{"compound": "tin carbide", "system": "two-dimensional (2D) nanosheet", "method": "SevenNet-0 (machine-learned potential)", "average in-plane Young's modulus of the sheet [N/m]": 75.84}
{"compound": "Co2RhAl3", "space_group": "P-3m1, No. 164", "method": "PBE", "formation energy referenced to the Pm-3m phases of CoAl and RhAl [meV/atom]": 21.21}
{"compound": "HfZrS3Te", "system": "neutral tellurium-on-sulfur antisite defect (site 2 of 3) in a sheet, supercell of 36 atoms", "method": "HSE06", "calculated largest Eg near the Fermi energy [eV]": 0.511, "calculated E_gap (HOMO-LUMO) [eV]": 0.511}
{"compound": "β-gallium(II) sulfide", "system": "two-dimensional (2D) nanosheet, 3 monolayers", "method": "revPBE+D3(BJ)", "electron effective mass [m_e]": 0.53}
{"compound": "indium niobate (001)", "space_group": "P2/c, No. 13", "system": "t_film = 5.2 Å", "method": "HSE06@PBE", "E_vac − E_CBM [eV]": 3.80}
{"compound": "InGaSe2", "space_group": "R3m, No. 160", "method": "r2SCAN+D3(BJ)", "calculated largest Eg near the Fermi energy [eV]": 0.868, "calculated E_gap (HOMO-LUMO) [eV]": 0.868}
{"compound": "MgO", "space_group": "Fm-3m", "observed": "band gap = 7.77 eV", "method": "PW91", "calculated direct band gap [eV]": 4.572}
{"compound": "HgZnSeTe", "space_group": "Pmm2, No. 25", "system": "arsenic substitutional on tellurium, site fraction 1/8", "method": "PBE", "ΔE_sub [eV]": 0.99}
{"compound": "lithium metasilicate", "space_group": "Cmc2_1, No. 36", "observed": "a = 9.394, b = 5.404, c = 4.649 Å (298 K, diffraction, on the paper's own axes)", "method": "r2SCAN", "lattice parameter a [Å]": 9.353, "lattice parameter b [Å]": 5.365, "c-axis lattice parameter [Å]": 4.664}
{"compound": "WMo4", "space_group": "C2/m", "system": "(100) surface, 6.5 Å film", "method": "BLYP", "WF [eV]": 3.47}
{"compound": "zinc silicate-II", "system": "neutral zinc vacancy, vs. pure elements, 28 atoms/cell", "method": "PBEsol", "defect formation energy [eV]": 6.45}
{"compound": "Pb4TeS3", "space_group": "Pm-3m, No. 221", "method": "PBE", "Γ-point frequency of the computational cell's topmost phonon branch [1/cm]": 106.9}
{"compound": "Fe2MnPtNi4", "space_group": "Pmm2, No. 25", "method": "PET-OMat-S (machine-learned potential)", "atomic volume [Å³/atom]": 12.1}
{"compound": "Ge2SSe", "space_group": "Pmc2_1, No. 26", "method": "optB88-vdW", "atomic volume [Å³/atom]": 24.0}
{"compound": "TiNbSi4 (110)", "space_group": "F222, No. 22", "system": "t_film = 6.2 Å", "method": "PBEsol", "electronic density of states near the Fermi level (within about 0.2 eV) [states/eV per atom]": 0.657}
{"compound": "ZnCd7S4Se3Te", "space_group": "Pm, No. 6", "method": "Stillinger-Weber (force field)", "Hill shear modulus [GPa]": 34.48, "Hill-averaged Young's modulus [GPa]": 86.46, "Γ-point frequency of the computational cell's topmost phonon branch [1/cm]": 407.8, "formation energy referenced to the Pm phases of Cd8S4Se3Te and Zn8S4Se3Te [meV/atom]": -5.930}